{"compound": "Ni3O2Pb2", "space_group": "R-3m", "method": "LDA", "mean atomic volume [Å³/atom]": 14.8}
{"compound": "zinc-blende aluminum phosphide", "space_group": "F-43m", "system": "+1% equibiaxial strain in (001)", "method": "GFN1-xTB (tight binding)", "mean atomic volume [Å³/atom]": 21.7}
{"compound": "InGaAlSb3", "space_group": "Imm2", "method": "PET-OMAD-S (machine-learned potential)", "mean atomic volume [Å³/atom]": 30.7}
{"compound": "cooperite (platinum(II) sulfide)", "method": "PET-OMat-S (machine-learned potential)", "mean atomic volume [Å³/atom]": 19.0, "measured": "volume 18.36 Å³/atom (diffraction)"}